Calculated properties

## Pt2Si (I4/mmm), +1.5% uniaxial strain along [100]
GGA-PBEsol results
electron-phonon resistivity at 300 K: 4.4 μΩ-cm
lab value: Pt2Si (I4/mmm): resistivity = 35.2 μΩ cm (film, 295 K, four-point probe)

## HfC (Fm-3m), on the lattice of NbC
r²SCAN results
electron-phonon resistivity at 300 K: 9.4 μΩ-cm
lab value: unstrained HfC (rock salt, Fm-3m): resistivity = 45 μΩ cm

## ZrAu2 (I4/mmm)
GGA-PBEsol results
volume per atom: 18.3 Å³ per atom

## TaTiC (P3m1), on the lattice of TaVC
r²SCAN results
D(E) averaged from about 0.2 eV below to about 0.2 eV above EF: 0.771 states/eV per atom
average Fermi velocity: 3.290 10⁵ m/s
free-carrier plasma energy averaged over all directions: 4.763 eV
in-plane Drude plasma frequency: 4.799 eV
c-axis Drude plasma frequency: 4.691 eV
ρ × λ (directional average): 8.077 10⁻¹⁶ Ω m²

## chalcopyrite AgAlSe2
PBE+D3(BJ) results
volume per atom: 24.7 Å³ per atom
lab value: volume = 23.83 Å³/atom (diffraction)

## SiGe (P-6m2)
Tersoff (force field) results
volume per atom: 21.3 Å³ per atom

## rhombohedral LaAlO3 (R-3c), at 6 GPa
r²SCAN results
computed band-gap energy: 4.36 eV
lab value: LaAlO3 (R-3c) at ambient pressure: band gap = 5.6 eV (single crystal, optical measurement)

## HfSiC2 (P3m1), -1.6% biaxial strain in the (0001) plane
GGA-PBEsol results
bulk modulus K: 182 GPa

## half-Heusler HfNiSi
GGA-PBEsol results
remark: without LO-TO splitting
top zone-centre optical mode: 311 1/cm

## Li2AuSn (F-43m), at 16 GPa
TPSS results
volume per atom: 14.5 Å³ per atom
lab value: Li2AuSn (F-43m) at ambient pressure: volume = 16.68 Å³/atom (diffraction)

## RuP2 (Pnnm), on the lattice of RuAs2
GGA-PBEsol results
mean NN distance: 2.425 Å
average distance from the P site to its 4 nearest neighbors: 2.452 Å

## LaCu2Si2 (I4/mmm)
GGA-PBEsol results
D(E) averaged from about 0.2 eV below to about 0.2 eV above EF: 0.280 states/eV per atom
free-carrier plasma energy averaged over all directions: 4.937 eV
in-plane Drude plasma frequency: 4.946 eV
c-axis Drude plasma frequency: 4.919 eV
ρ × λ (directional average): 15.36 10⁻¹⁶ Ω m²
basal-plane ρλ: 15.88 10⁻¹⁶ Ω m²

## cubic Ag2O (Pn-3m), at 12 GPa
GGA-PBEsol results
computed lowest direct band-gap energy E_dir: 0.207 eV
lab value: Ag2O (Pn-3m) at ambient pressure: band gap = 1.2 eV (approximate value)

## TiSiC2 (R3m), +2% uniaxial strain along [1-100]
PET-OMat-S (machine-learned potential) results
volume per atom: 12.1 Å³ per atom

## Hf3SiN4 (Pm-3m)
GGA-PBEsol results
lowest optical phonon frequency at Γ (imaginary shown as negative): -393.0 1/cm

## tetragonal HfH2
GGA-PBE results
bulk modulus K: 148 GPa